MgAs4 (P41212): calculated and measured properties

### Formation energy
| source | value | notes |
|---|---|---|
| r²SCAN+rVV10 | -0.303 eV/atom | calculated |
| HSEsol | -0.298 eV/atom | calculated |
| r2SCAN meta-GGA | -0.305 eV/atom | calculated |
| expt. | -126 kJ/mol, or -0.261 eV/atom | formation enthalpy, 298 K |

### Volume
| source | value | notes |
|---|---|---|
| r²SCAN+rVV10 | 23.13 Å³/atom | calculated |
| HSEsol | 22.74 Å³/atom | calculated |
| r2SCAN meta-GGA | 23.48 Å³/atom | calculated |
| expt. | 22.91 Å³/atom | diffraction |

### Density
| source | value | notes |
|---|---|---|
| HSEsol | 4.73 g/cm³ | calculated |
| r2SCAN meta-GGA | 4.58 g/cm³ | calculated |
| r²SCAN+rVV10 | 4.65 g/cm³ | calculated |
| expt. | 4.62 g/cm³ | - |